EAM (force field) predicts that PdNi in Imma has a bulk modulus of 155 GPa.
In the lab, unstrained NaMgAs (P4/nmm) shows a volume of 23.26 Å³/atom (diffraction). PBE+D3(BJ) gives NaMgAs in P4/nmm (+2.4% biaxial strain parallel to (001)) a volume of 23.1 Å³/atom.
PBE gives hexagonal lanthanum(III) oxide in P-3m1 a shear modulus (Hill average) of 36.75 GPa, a Young's modulus (Hill average) of 99.51 GPa, an elastic constant C11 of 196.1 GPa, an elastic constant C12 of 117.3 GPa and an elastic constant C13 of 77.22 GPa.
PET-MAD-S 1.6 (machine-learned potential) gives ordered Ta0.5Nb0.5As0.375P0.625 in Pm (remark: without LO-TO splitting) a top optical phonon of 392 cm-1.
LAK predicts that Li7TaS6 in R3 has a calculated band gap of 1.84 eV.
PBEsol predicts that ordered In0.5Al0.5As0.5P0.5 in Pmm2 has a shear modulus (Hill average) of 34.90 GPa and a Young's modulus (Hill average) of 89.75 GPa.
SCAN predicts that YTi2Ga2Sb in P4mm (2 GPa) has a density of states within about 0.2 eV of the Fermi level of 0.651 states/eV per atom.
PBE gives hcp Cu in P63/mmc (+3% uniaxial strain along [11-20]) a lowest optical phonon at the zone centre (negative if imaginary) of 98.41 cm⁻¹.
PBE predicts that Sn3As4 in Fd-3m has a volume of 28.1 Å³/atom.
HSE06 predicts that a sheet of ordered CdS0.5Se0.5 (remark: doubtful) has an electron affinity of 4.35 eV.
r2SCAN+D3(BJ) gives W2MoS6 in P3m1 (-1.5% biaxial strain parallel to (0001)) a lowest optical phonon at the zone centre (negative if imaginary) of 21.61 cm⁻¹.
In experiments on MgTe (F-43m), the band gap is 3.6 eV. HSE06 predicts that magnesium telluride in F-43m has a calculated smallest direct gap of 3.235 eV.